DFT results

compound & symmetry & system & measured & theory & remark & result \\
\hline
CuAgZnGeS4 & I-4 & +1.12% shear strain between [110] and [001] & - & r2SCAN meta-GGA & - & calculated direct band gap 0.728 eV \\
rhombohedral CdHg$_3$S$_2$Te$_2$ & R3m & - & - & r2SCAN meta-GGA & without LO-TO splitting & ω$_{max}$(Γ) 265 cm⁻¹ \\
rock salt MgSe & Fm$\bar{3}$m & - & - & PET-OMAD-S (machine-learned potential) & without LO-TO splitting & ω$_{max}$(Γ) 189 cm⁻¹ \\
Ga3NPAs & P3m1 & at 5 GPa & - & PET-OMat-S (machine-learned potential) & - & V/N 17.6 Å³ per atom \\
MoIr3 & P63/mmc & +1.5% biaxial strain in the (0001) plane & unstrained MoIr3 (P63/mmc): volume = 14.29 Å³/atom (diffraction) & PET-OMat-S (machine-learned potential) & - & V/N 14.9 Å³ per atom \\
tetragonal AgAlGeSe$_4$ & I$\bar{4}$ & - & - & MACE-MPA-0 (machine-learned potential) & - & B$_0$ 31 GPa \\
trigonal CdZn$_7$S$_5$Se$_3$ & P3m1 & - & - & PET-OMat-S+D3(BJ) (machine-learned potential) & - & lowest optical phonon frequency at Γ (imaginary shown as negative) 24.34 cm⁻¹; mean phonon thermal conductivity κ$_{ph}$ at a temperature of 300 K 3.788 W m-1 K-1; lattice thermal conductivity perpendicular to the c axis at 300 K 4.812 W m-1 K-1; lattice thermal conductivity in the c direction at 300 K 1.740 W m-1 K-1; orientation-averaged phonon thermal conductivity at 300 K for isotopically pure material 3.932 W m-1 K-1 \\
tetragonal WIr$_4$Al$_5$ & P4/mmm & - & - & HSEsol & - & V/N 13.4 Å³ per atom \\
tetragonal Ca$_2$ZnAuN & P4/mmm & - & - & DFT (PBEsol) & without LO-TO splitting & ω$_{max}$(Γ) 611 cm⁻¹ \\
tetragonal GaPSe$_4$ & P$\bar{4}$2c & - & - & r2SCAN+D3(BJ) & without LO-TO splitting & ω$_{max}$(Γ) 446 cm⁻¹ \\
AlB2-type YSi$_2$ & - & +1.6% uniaxial strain along [0001], other dimensions held & - & r2SCAN meta-GGA & - & mean nearest-neighbour distance 2.606 Å; shortest Si nearest-neighbour distance 2.356 Å; longest Si bond length in the first coordination shell 2.356 Å \\
Mn2Ge & P63/mmc & - & - & PET-OMat-S (machine-learned potential) & - & V/N 13.0 Å³ per atom \\
cubic MgTiRhIn & F$\bar{4}$3m & - & - & MS1 & - & V/N 16.6 Å³ per atom \\
α-Zr & P6$_3$/mmc & - & resistivity = 40 μΩ cm (α hcp), resistivity = 41 μΩ cm (293 K, soft), electron–phonon coupling constant = 0.41 (empirical value) & r2SCAN meta-GGA & - & basal-plane resistivity due to electron-phonon scattering at 300 K 44.45 μΩ·cm; phonon-limited resistivity along the c axis at 300 K 37.43 μΩ·cm; electron-phonon coupling constant λ 0.529; electron mean free path λ (300 K) 3.928 nm \\
tetragonal Ag$_4$Au$_2$TaNbS$_8$ & P$\bar{4}$m2 & -2% biaxial strain in the (001) plane & - & DFT (PBEsol) & - & strain-induced change in total energy 4.960 meV per atom; mean biaxial stress (tension positive) -1.600 GPa \\
cubic AgGeSb & F$\bar{4}$3m & on the lattice of AgSnSb & - & DFT-LDA & - & mean density of states in a window of roughly ±0.2 eV centred on E$_F$ 0.287 states/eV per atom; mean magnitude of the group velocity on the Fermi surface 6.126 10⁵ m/s \\
tetragonal Rb$_3$KNa$_4$S$_4$ & I4mm & - & - & MS0 & - & conduction-band effective mass 0.32 mₑ \\
trigonal WMoRhAl9 & P312 & - & - & WC & - & mean density of states in a window of roughly ±0.4 eV centred on E$_F$ 0.351 states/eV per atom \\
orthorhombic CoCuAg$_8$ & Cmmm & - & - & DFT (PBEsol) & not the ground state; without LO-TO splitting & ω$_{max}$(Γ) 210 cm⁻¹ \\
hexagonal Sc$_2$N & P6$_3$mc & - & - & MACE-MPA-0 (machine-learned potential) & - & V/N 16.3 Å³ per atom \\
Sr4Te3 & R-3m & -2% uniaxial strain along [11-20] & - & DFT (PBEsol) & - & lowest optical phonon frequency at Γ (imaginary shown as negative) 38.06 cm⁻¹ \\
orthorhombic Fr$_2$LiTl$_3$Cl$_6$ & Amm2 & - & - & PET-MAD-S 1.6 (machine-learned potential) & without LO-TO splitting & ω$_{max}$(Γ) 421 cm⁻¹ \\
tetragonal Sr$_2$TiRuO$_6$ & I4/m & at 10 GPa & - & DFT (PBEsol) & - & mean density of states in a window of roughly ±0.2 eV centred on E$_F$ 0.311 states/eV per atom; spin polarisation near the Fermi level -30.52 %; maximum atom-resolved spin moment 1.069 Bohr magnetons \\
monoclinic Be$_2$Zn$_2$TeSe$_3$ & Pm & -1% biaxial strain in the (100) plane & - & DFT (PBEsol) & without LO-TO splitting & ω$_{max}$(Γ) 511 cm⁻¹ \\